Computed values

CN|Si4|CN at −0.48% strain with 25×10¹² holes per cm² / our DFT code (LDA, charged gate) / Stark shift of the band gap: -34 meV / gate electrode voltage: -6.60 V / capacitance-equivalent oxide thickness: 1.72 nm
Al36Ga7In5N48 containing selenium as an impurity / VASP (PBEsol, Makov-Payne) / (+1/−1) charge transition level (CTL) depth: -0.316 eV / optical ionization energy: 0.459 eV
thorium oxide selenide (P4/nmm, #129) / r2SCAN+rVV10 / atomic volume: 19.0 Å³/atom; vs measured: volume 19.10 Å³/atom (diffraction)
thallous fluoride (Pbcm, #57) / vdW-DF-cx / D_calc: 8.81 g cm⁻³ / decomposition energy (negative if stable): -197 meV atom⁻¹; vs measured: density 8.36 g/cm³ (orthorhombic)
BiGaO3 (R-3) / r2SCAN+rVV10 / magnetic moment: 0.00 μ_B/atom
KSiBO4 (P31c, #159) / r²SCAN / magnetic moment: 0.00 μ_B/atom
CdSO4 (I-42m) / r2SCAN+U, scaled to measurement / r²SCAN+U emission energy E_em of Mn²⁺: 2.40 eV
ZrO2: monoclinic ZrO2 with 1 Nb added, and 1 O and 1 Zr removed, in charge state +1, structure 3b37d9 / our DFT code (PBEsol) / ΔE vs. initial structure: -0.54 eV